Computed values

Task: estimate the GFN1-xTB (tight binding) result for luzonite-type In0.25Ga0.75N.
Answer: lowest optical phonon at the zone centre (negative if imaginary) 104.1 cm⁻¹

Task: estimate the SevenNet-0 (machine-learned potential) result for Ta2NbN3 in P-6.
Answer: energy of formation -1.0 eV per atom

Task: estimate the r²SCAN result for B5P3As2 in R3m, No. 160 (under biaxial strain of +2% in the (0001) plane).
Answer: volume 13 Å³ per atom

Q: What does GGA-PBEsol give for quartz (silica) in P3221, No. 154 (-1.5% uniaxial strain parallel to [1-100]) (remark: without LO-TO splitting)?
A: The top optical phonon is 1140 cm⁻¹.
Measurements on unstrained SiO2 (P3221) find a highest zone-centre phonon of 1157 cm⁻¹ (1.5 K, infrared reflectivity fit).

Q: What does PET-OMat-S (machine-learned potential) give for Hf2WTiO8 in Cmmm, No. 65?
A: The lowest optical phonon at the zone centre (negative if imaginary) is -258.6 cm⁻¹.

Q: What does LDA give for Ge3N4 in P31c (+0.5% biaxial strain in the (0001) plane)?
A: The volume is 12 Å³ per atom.

Task: estimate the GGA-PBE result for Cd2SnMgSe4 in Pmm2, No. 25.
Answer: mean electron mass 0.32 electron masses

Task: estimate the GGA-PBE result for ScTaB4 in Pmmm (-0.5% biaxial strain in the (001) plane).
Answer: lattice constant a 3.084 Å, lattice constant b 3.378 Å, lattice constant c 5.392 Å, density 7.956 g/cm³, mean distance to the nearest neighbour 2.008 Å and shortest distance from B to its first shell of neighbours 1.783 Å

Q: What does GGA-PBEsol give for GeSc2Se2Te2 in I-4m2 (-0.75% biaxial strain in the (001) plane)?
A: The lattice constant a is 5.556 Å, the lattice constant c is 11.45 Å, the density is 5.410 g/cm³, the mean distance to the nearest neighbour is 2.762 Å, the shortest distance from Sc to its first shell of neighbours is 2.738 Å and the longest distance from Sc to its first shell of neighbours is 2.825 Å.

Task: estimate the r²SCAN result for MgZnO2 in R-3m (-1% uniaxial strain along [0001]) (remark: without LO-TO splitting).
Answer: top optical phonon 637 cm⁻¹

Q: What does GGA-PBEsol give for Cd2ZnTe3 in Imm2, No. 44 (under biaxial strain of -2% in the (010) plane)?
A: The longest distance from Zn to its first shell of neighbours is 2.628 Å and the strain normal to the (010) plane is 1.837 %.

Q: What does GGA-PBEsol give for ε-iron monosilicide (under uniaxial strain of -4.5% in the [111] direction, other dimensions fixed) (remark: doubtful: the gap is so narrow that the bands may be crossed or inverted)?
A: The computed band gap is 0.1 eV.
Measurements on unstrained FeSi (cubic, P213) find a band gap of 0.06 eV (approximate, below 100 K; gap closes at higher temperature).

Task: estimate the GGA-PBE result for CoMo3 in Immm, No. 71 (in the WMo3 lattice).
Answer: density of states within about 0.2 eV of the Fermi level 1.010 states/eV per atom, mean Fermi velocity 3.744 10⁵ m/s, spin polarisation near the Fermi level -5.70 % and largest spin moment on one atom 1.489 μB

Task: estimate the GGA-PBEsol result for La2TiRuO6 in P4/mmm, No. 123 (P = 8 GPa).
Answer: density of states within about 0.2 eV of the Fermi level 0.286 states/eV per atom

Q: What does GGA-PBEsol give for Mn2FeCo3Ni6 in Pmm2, No. 25 (under biaxial strain of +1.6% in the (001) plane)?
A: The density of states within about 0.4 eV of the Fermi level is 1.130 states/eV per atom, the spin polarisation near the Fermi level is -22.30 % and the largest spin moment on one atom is 3.155 μB.

Q: What does GGA-PBE give for RuNbO4 in Cmmm, No. 65 (+2.4% (001) biaxial strain, out-of-plane dimension fixed)?
A: The mean distance to the nearest neighbour is 2.041 Å, the shortest distance from Ru to its first shell of neighbours is 2.058 Å and the longest distance from Ru to its first shell of neighbours is 2.105 Å.